DFT results

At the WC level, Sc3VRu4 (R-3m) (+0.75% biaxial strain in the (0001) plane) shows a D(E) averaged from about 0.2 eV below to about 0.2 eV above EF of 0.595 states/eV per atom. According to PBEsol, Hf2C3 (Cmcm) has a D(E) averaged from about 0.2 eV below to about 0.2 eV above EF of 0.188 states/eV per atom. According to PBEsol, orthorhombic WRu₃ (Imm2, orthorhombic) (-1.5% uniaxial strain along [001]) has a D(E) averaged from about 0.2 eV below to about 0.2 eV above EF of 0.793 states/eV per atom, an average Fermi velocity of 4.885 10⁵ m/s, an E_strain of 4.742 meV per atom and an applied uniaxial stress (σ > 0 for tension) of -7.164 GPa. According to r2SCAN, orthorhombic Mn₂B₃ (Cmcm, orthorhombic) (spins ferromagnetic) has a D(E) averaged from about 0.2 eV below to about 0.2 eV above EF of 0.352 states/eV per atom, a spin polarization P close to the Fermi level of -7.74 % and a maximum local spin moment of 2.275 μB. At the PBEsol level, tetragonal ordered Hf₀.₅Zr₀.₅Si (P4/mmm, tetragonal) shows a D(E) averaged from about 0.2 eV below to about 0.2 eV above EF of 0.239 states/eV per atom and an average Fermi velocity of 3.850 10⁵ m/s. According to rSCAN, trigonal Fe₆CN₂ (P-31m, trigonal) has a D(E) averaged from about 0.2 eV below to about 0.2 eV above EF of 0.895 states/eV per atom, a spin polarization P close to the Fermi level of -30.89 % and a maximum local spin moment of 2.133 μB. At the PBEsol level, Fe2Mn3Pt (P-3m1) (-3.6% biaxial strain in the (0001) plane, other dimensions held) shows a D(E) averaged from about 0.2 eV below to about 0.2 eV above EF of 0.891 states/eV per atom, a spin polarization P close to the Fermi level of 60.47 %, a maximum local spin moment of 2.429 μB and an average in-plane stress (σxx + σyy)/2 (tensile > 0) of -24.39 GPa. According to HSE06, monoclinic HfNbCoSi₂ (C2/m, monoclinic) (+3% biaxial strain in the (010) plane) has a D(E) averaged from about 0.2 eV below to about 0.2 eV above EF of 0.350 states/eV per atom, an E_strain of 22.84 meV per atom and an average in-plane stress (σxx + σyy)/2 (tensile > 0) of 7.893 GPa. At the PBEsol level, tetragonal V₅Al₄ (I4/mmm, tetragonal) (+1% biaxial strain in the (110) plane) shows a D(E) averaged from about 0.2 eV below to about 0.2 eV above EF of 0.593 states/eV per atom, an E_strain of 2.173 meV per atom and an average in-plane stress (σxx + σyy)/2 (tensile > 0) of 2.524 GPa. At the r2SCAN level, cubic PbSnS₃ (Pm-3m, cubic) (at 12 GPa) shows a D(E) averaged from about 0.2 eV below to about 0.2 eV above EF of 0.216 states/eV per atom, an isotropic shear modulus μ (Hill approximation) of 49.34 GPa, a modulus of elasticity (Hill average) of 130.1 GPa, a stiffness matrix element C11 of 220.7 GPa, a stiffness matrix element C12 of 68.91 GPa and a stiffness matrix element C44 of 36.72 GPa. At the mBEEF level, tetragonal Sc₄ZrAg (P4/mmm, tetragonal) (+2.4% biaxial strain in the (001) plane) shows a D(E) averaged from about 0.2 eV below to about 0.2 eV above EF of 1.355 states/eV per atom. According to r2SCAN, rhombohedral ordered Hg₀.₂₅Zn₀.₇₅S₀.₇₅Te₀.₂₅ (R3m, rhombohedral) (on the lattice of PbZn3S3Te) has a D(E) averaged from about 0.2 eV below to about 0.2 eV above EF of 0.221 states/eV per atom. According to PBEsol, orthorhombic Ta₂Si₂CGe₃ (Cmm2, orthorhombic) has a D(E) averaged from about 0.2 eV below to about 0.2 eV above EF of 0.594 states/eV per atom. According to HSE06, hexagonal Hf₃Pt₂NiAl₃ (P-62m, hexagonal) has a D(E) averaged from about 0.2 eV below to about 0.2 eV above EF of 0.189 states/eV per atom. At the OFR2 level, hexagonal Zr₂S (P6₃/mmc, hexagonal) (at 7.5 GPa) shows a D(E) averaged from about 0.2 eV below to about 0.2 eV above EF of 0.418 states/eV per atom. Experiment gives SrCuSb (P63/mmc) a longitudinal speed of sound of 4.237 km/s (polycrystal, 295 K, ultrasonic pulse), a transverse speed of sound of 2.5 km/s (polycrystal, 295 K, ultrasonic pulse) and a Debye temperature of 279 K (polycrystal, from elastic constants, from room-temperature ultrasonic sound velocities). At the LDA level, tetragonal SrCuSb (P4/nmm, tetragonal) shows a D(E) averaged from about 0.2 eV below to about 0.2 eV above EF of 0.156 states/eV per atom, an isotropic Poisson ratio (VRH) of 0.276, a polycrystalline longitudinal sound velocity of 3.987 km/s, an isotropic aggregate VS of 2.220 km/s and an elastic Debye temperature θD of 255.5 K.